Compound & Symmetry & System & Theory & Cell volume per atom [A^3/atom] & measured \\
\hline
monoclinic CoLa$_2$MoO$_6$ & P2$_1$/c & - & r²SCAN+U & 12.9 & - \\
orthorhombic KNiO$_4$P & Pna2$_1$ & - & r²SCAN+U & 13.9 & volume = 14.12 Å³/atom (diffraction) \\
tetragonal Hf$_2$Pt$_3$ScSn$_3$ & I-4m2 & no spin & PBE & 21.9 & - \\
rhombohedral CrO$_3$V & R3c & - & r²SCAN+rVV10 & 9.7 & - \\